Calculated properties

## InGaPAs (P3m1), Cd substituting for In (next to 3 As and 1 P), 1 in 8
GGA-PBEsol results
unit-cell edge length a: 4.039 Å
c-axis lattice parameter: 13.52 Å
⟨d_NN⟩ (dopant site, 4-fold coordination): 2.554 Å
atomic volume change ΔΩ/Ω_0: -0.595 %

## Sr2ZrTiO6 (#87), point defect N_O (6-fold site), 1 in 24
GGA-PBEsol results
unit-cell edge length a: 5.614 Å
c-axis lattice parameter: 8.114 Å
⟨d_NN⟩ (dopant site, 2-fold coordination): 2.039 Å
atomic volume change ΔΩ/Ω_0: 0.528 %

## ordered Si0.5Ge0.25Sn0.25 (#115), point defect P_Ge, 1 in 8
GGA-PBEsol results
unit-cell edge length a: 4.088 Å
c-axis lattice parameter: 5.730 Å
⟨d_NN⟩ (dopant site, 4-fold coordination): 2.366 Å
atomic volume change ΔΩ/Ω_0: -0.626 %

## BaTlSiH (#156)
GGA-PBEsol results
unit-cell edge length a: 4.511 Å
c-axis lattice parameter: 5.218 Å
D_calc: 6.695 g/cm³
average nearest-neighbor distance: 2.359 Å
separation of the closest pair of atoms: 2.071 Å

## ZrPtS4 (#10)
PBE+D3(BJ) results
unit-cell edge length a: 5.627 Å
unit-cell parameter b: 3.607 Å
c-axis lattice parameter: 5.826 Å
D_calc: 5.829 g/cm³
average nearest-neighbor distance: 2.449 Å
average distance between Pt and its 6 nearest neighbours: 2.428 Å

## MgZnAl4O8 (I-4m2)
GGA-PBEsol results
unit-cell edge length a: 5.729 Å
c-axis lattice parameter: 8.101 Å

## Ba2MgB6O12 (R-3), K substituting for Ba, 1 in 4
GGA-PBE results
unit-cell edge length a: 7.155 Å
c-axis lattice parameter: 17.21 Å
⟨d_NN⟩ (dopant site, 9-fold coordination): 2.952 Å
atomic volume change ΔΩ/Ω_0: 0.970 %

## ordered Mg0.5Zn0.5O (#12), point defect Ga_Zn (site 2 of 2), 1 in 9
GGA-PBEsol results
unit-cell edge length a: 10.01 Å
unit-cell parameter b: 3.014 Å
c-axis lattice parameter: 8.523 Å
⟨d_NN⟩ (dopant site, 6-fold coordination): 2.057 Å
atomic volume change ΔΩ/Ω_0: 1.402 %

## ordered In0.5Ga0.5Se (#160), point defect Co_Ga, 1 in 7
PBE+D3(BJ) results
unit-cell edge length a: 3.903 Å
c-axis lattice parameter: 24.00 Å
⟨d_NN⟩ (dopant site, 4-fold coordination): 2.409 Å
atomic volume change ΔΩ/Ω_0: -1.190 %

## K4ZnP2 (#166), point defect S_P, 1 in 8
GGA-PBEsol results
unit-cell edge length a: 5.589 Å
c-axis lattice parameter: 26.02 Å
mean nearest-neighbor distance d_NN of the dopant site: 2.202 Å
atomic volume change ΔΩ/Ω_0: 0.653 %

## Ta2NbC3 (#71)
GGA-PBE results
unit-cell edge length a: 3.166 Å
unit-cell parameter b: 4.482 Å
c-axis lattice parameter: 9.507 Å
D_calc: 12.08 g/cm³
average nearest-neighbor distance: 2.233 Å
separation of the closest pair of atoms: 2.230 Å

## Cd8SSe4Te3 (#156)
GGA-PBE results
unit-cell edge length a: 4.473 Å
c-axis lattice parameter: 29.25 Å

## Sb2Se3, I substituting for Se (site 1 of 3) in a sheet, 16.7% I
LDA results
unit-cell edge length a: 3.934 Å
unit-cell parameter b: 10.51 Å
thickness t measured between outermost atomic centres: 5.658 Å
⟨d_NN⟩ (dopant site, 5-fold coordination): 3.304 Å
relative change in area per atom: 9.527 %

## InGaP2 (Pmn21), Fe substituting for Ga, 1 in 8
r²SCAN results
unit-cell edge length a: 4.006 Å
unit-cell parameter b: 8.039 Å
c-axis lattice parameter: 5.670 Å
⟨d_NN⟩ (dopant site, 4-fold coordination): 2.357 Å
atomic volume change ΔΩ/Ω_0: -0.160 %

## C, P substituting for C in a sheet, 1 in 54
GGA-PBE results
unit-cell edge length a: 2.474 Å
thickness t measured between outermost atomic centres: 1.250 Å
⟨d_NN⟩ (dopant site, 3-fold coordination): 1.734 Å
relative change in area per atom: 0.677 %

## Pt3Pd2Ni3Si4 (#6)
GGA-PBE results
unit-cell edge length a: 6.291 Å
unit-cell parameter b: 3.595 Å
c-axis lattice parameter: 7.180 Å

## ScIn2Ga3N6 (#8)
GGA-PBE results
unit-cell edge length a: 12.41 Å
unit-cell parameter b: 3.378 Å
c-axis lattice parameter: 8.056 Å
D_calc: 5.776 g/cm³
average nearest-neighbor distance: 2.025 Å
lattice angle β of the conventional cell: 104.8 °

## AlSb (P3m1), under +2.25% of biaxial strain in the (0001) plane
LDA results
unit-cell edge length a: 4.418 Å
c-axis lattice parameter: 7.038 Å

## AgAlTe2 (Pm)
GGA-PBEsol results
unit-cell edge length a: 7.415 Å
unit-cell parameter b: 7.795 Å
c-axis lattice parameter: 7.469 Å

## delafossite AgInO2 (R-3m)
GGA-PBE results
unit-cell edge length a: 3.337 Å
c-axis lattice parameter: 19.10 Å
measured: a = 3.277, c = 18.878 Å (diffraction)

## InSbTe3 (P-1)
PBE+D3(BJ) results
unit-cell edge length a: 4.257 Å
unit-cell parameter b: 7.370 Å
c-axis lattice parameter: 10.09 Å

## GeSi2 (P-3m1), Ga substituting for Si (next to 1 Ge and 3 Si), under -1.2% of biaxial strain in the (0001) plane ({111} on the underlying cubic axes), 1 in 36
GGA-PBEsol results
unit-cell edge length a: 3.854 Å
c-axis lattice parameter: 9.605 Å
⟨d_NN⟩ (dopant site, 4-fold coordination): 2.374 Å
atomic volume change ΔΩ/Ω_0: 0.215 %

## Bi2TiMoO8 (#5)
GGA-PBE results
unit-cell edge length a: 7.441 Å
unit-cell parameter b: 11.54 Å
c-axis lattice parameter: 5.269 Å

## Ge2As2Te5 (#164), point defect Ga_Ge, 1 in 8
rev-vdW-DF2 results
unit-cell edge length a: 4.133 Å
c-axis lattice parameter: 16.65 Å
⟨d_NN⟩ (dopant site, 6-fold coordination): 2.970 Å
atomic volume change ΔΩ/Ω_0: -0.927 %

## α-SnS (#62), point defect Ga_Sn, 25% Ga
rev-vdW-DF2 results
unit-cell edge length a: 10.73 Å
unit-cell parameter b: 3.774 Å
c-axis lattice parameter: 4.657 Å
⟨d_NN⟩ (dopant site, 3-fold coordination): 2.433 Å
atomic volume change ΔΩ/Ω_0: -4.127 %

## BaSrTi2O6 (#38), point defect Nb_Ti, 1 in 8
r²SCAN results
unit-cell edge length a: 3.968 Å
unit-cell parameter b: 7.945 Å
c-axis lattice parameter: 7.947 Å
⟨d_NN⟩ (dopant site, 6-fold coordination): 1.987 Å
atomic volume change ΔΩ/Ω_0: 0.592 %

## ordered W0.75Mo0.25Si2 (#10), point defect As_Si (site 1 of 4), 6.25% As
r²SCAN results
unit-cell edge length a: 4.529 Å
unit-cell parameter b: 4.558 Å
c-axis lattice parameter: 7.879 Å
⟨d_NN⟩ (dopant site, 10-fold coordination): 2.654 Å
atomic volume change ΔΩ/Ω_0: 1.006 %

## Sr2ScVO6 (I4/m)
GGA-PBE results
unit-cell edge length a: 5.587 Å
c-axis lattice parameter: 7.983 Å
D_calc: 4.894 g/cm³
average nearest-neighbor distance: 2.062 Å
average distance between Sr and its 12 nearest neighbours: 2.809 Å

## MoSi4C5 (#156), point defect As_C (site 3 of 5), 1 in 20
r²SCAN results
unit-cell edge length a: 3.108 Å
c-axis lattice parameter: 13.38 Å
⟨d_NN⟩ (dopant site, 4-fold coordination): 2.394 Å
atomic volume change ΔΩ/Ω_0: 3.245 %

## ordered Ta0.2Nb0.8N (#187), point defect C_N (site 3 of 3), 20% C
r²SCAN results
unit-cell edge length a: 2.970 Å
c-axis lattice parameter: 14.35 Å
⟨d_NN⟩ (dopant site, 6-fold coordination): 2.225 Å
atomic volume change ΔΩ/Ω_0: 1.085 %

## TaMoS2Se2 (P-6m2), I substituting for Se, 1 in 8
PBE+D3(BJ) results
unit-cell edge length a: 3.299 Å
⟨d_NN⟩ (dopant site, 3-fold coordination): 2.729 Å
atomic volume change ΔΩ/Ω_0: 0.735 %

## 24R-SiC (#160), point defect N_C (site 5 of 8), 12.5% N
GGA-PBEsol results
unit-cell edge length a: 3.076 Å
c-axis lattice parameter: 59.99 Å
⟨d_NN⟩ (dopant site, 4-fold coordination): 1.890 Å
atomic volume change ΔΩ/Ω_0: -1.060 %